## hexagonal RuScSi
GGA-PBEsol results
calculated energy band gap: 0.00 eV
measured: RuScSi (Pnma): band gap = 0 eV (a metal, no gap)

## Ag8Ru8O27 in C222
r²SCAN results
enthalpy of formation: -0.73 eV/atom